Calculated properties

- Ag₂InGaTe₂Se₂ in C2: HSE06 with spin-orbit coupling where it matters, at 300 K hole density-of-states effective mass (HSE06) 0.50 mₑ
- Zr₆RuBi₂ in P6̄2m: DFT-r2SCAN formation enthalpy -0.45 eV per atom
- Mn2GaSbO6 in R3: r²SCAN+U shear modulus μ 61 GPa, Young's modulus (Y) 163 GPa
- TiW₇ in P4/mmm: DFT-r2SCAN elongation of the Wulff shape 1.01, degree of flatness of the equilibrium particle shape 1, weighted surface energy of the Wulff shape 3.53 J m-2, 5 nm particle formation energy 0.371 eV per atom, equilibrium morphology sphericity 0.96
- C40 TaSi2 in P6422, (0001) surface: the study of adsorption in HSE06+D4 (starting from r²SCAN's structures) HSE06+D4 adsorption energy of hydrogen -0.503 eV
- Ta₃NbW in C2/m: DFT-r2SCAN formation enthalpy -0.04 eV per atom
- Co₇PdSi₈ in P1̄, spin-unpolarized: DFT-r2SCAN formation enthalpy -0.39 eV per atom
- Mn2Co3Si in P63/mmc: DFT-r2SCAN shear modulus μ 84 GPa, Young's modulus (Y) 216 GPa
- Lu₃Tl in P6₃/mmc: DFT-r2SCAN bulk modulus B 58 GPa
- Sr2Sc2O5 in C2/m, start: r²SCAN: G0W0 from r²SCAN minimum direct G0W0 band gap (r2SCAN starting point) 5.86 eV, energy of the minimum direct gap above E_g in r²SCAN-based G₀W₀ 0.06 eV
- TiVMoTe₄ in Cm: DFT-r2SCAN largest atomic magnetic moment 2.36 Bohr magnetons, net magnetization 0.00 T, E(lowest non-FM order) − E(FM) -53 meV per magnetic atom
- Cd₄Te₃Se in Pmm2, Cu_Cd: r²SCAN+rVV10, against HSE06's band edges energy of the defect's acceptor level (E_VBM = 0) 0.59 eV, depth ΔE of the deepest defect level from the closer of E_c and E_v 0.59 eV
- MgAu2F8 in P21/c: r²SCAN+rVV10 volume 13.3 Å3/atom; vs lab value: volume 14.02 Å³/atom (diffraction)
- SnGeS2 in Pmc21: the study of doping limits (r²SCAN+rVV10, against HSE06's band edges) n-type Fermi-level pinning position below the conduction band edge 0.44 eV, p-type doping limit above the VBM -0.22 eV
- Ni₈GaAs₂ in Immm: DFT-PBEsol net magnetic moment μ 0.00 Bohr magnetons per atom
- Ti₃N₂ in R3̄c: DFT-r2SCAN elongation of the Wulff shape 1.1, degree of flatness of the equilibrium particle shape 1, weighted surface energy of the Wulff shape 2.31 J m-2, 5 nm particle formation energy -1.424 eV per atom, equilibrium morphology sphericity 0.94
- Ta2Se3 in P21/m, no spin: r²SCAN+rVV10 volume 19.9 Å3/atom
- Mo3Si4 in I4/mmm, dilute Li solute: DFT-r2SCAN E_sol(Li) 0.64 eV, ΔH_sol(Li) at saturation 0.82 eV, change in crystal volume on incorporating a single lithium impurity -0.4 Å³
- (112̄0)-oriented Ba₃Cr₂S₆ surface in R3̄c: DFT-r2SCAN ionization energy 3.35 eV
- Rb₂NaScBr₆ in Fm3̄m: DFT-HSE06 calculated minimum direct energy gap 4.52 eV
- PbCu₈Si₃S₁₂ in P1: B3LYP net magnetic moment μ 0.00 Bohr magnetons per atom
- NaTaSiO5 in C2/c, (10-1) surface: DFT-r2SCAN surface energy 1.16 J m-2
- Ti₁₅IrS₃₂ in R3m: DFT-r2SCAN formation enthalpy -1.41 eV per atom
- zinc-blende magnesium sulfide: r²SCANh calculated minimum direct energy gap 4.73 eV, ρ_calc 2.07 g/cm³, decomposition energy ΔE_d (compound minus competing phases) 32 meV per atom; vs lab value: MgS (cubic, Fm-3m): density 2.68 g/cm³ (298 K)
- BaErAuTe3 in Cmcm: r²SCAN+rVV10 volume 31.2 Å3/atom
- K₂HoF₅ in Pnma: r²SCAN+rVV10 (remark: 4f moments left out) net magnetic moment μ 0.00 Bohr magnetons per atom
- YMg3Ni in Cmcm: r²SCAN+rVV10 volume 21.7 Å3/atom
- NiAs-type TiSb in P63/mmc: the RPA on formation and cohesion (on r²SCAN's orbitals) (remark: from hcp Ti) RPA-calculated E_form -0.56 eV per atom; vs lab value: formation enthalpy -126.6 kJ/mol (powder, 298 K, high-temperature direct synthesis calorimetry)
- InRu2O6 in P-3m1, (0001) surface: DFT-r2SCAN surface energy 0.80 J m-2
- Ag₂CdSnS₄ in Pm, Hᵢ: the study of a defect (r²SCAN+rVV10, against HSE06's band edges) ΔH_f of the defect at E_F = E_VBM + E_g/2 in its most favorable growth limit 0.31 eV
- Mg₅Nb₅O₁₇ in Pnnm: DFT-r2SCAN ρ_calc 4.34 g/cm³, decomposition energy ΔE_d (compound minus competing phases) 232 meV per atom, energy of cohesion 6.05 eV per atom, total DOS at the Fermi energy 0.11 per eV per atom
- (001)-oriented Nb₂S surface in C2/m: the study of adsorption in HSE06+D4 (starting from r²SCAN's structures) HSE06+D4 adsorption energy of hydrogen -0.54 eV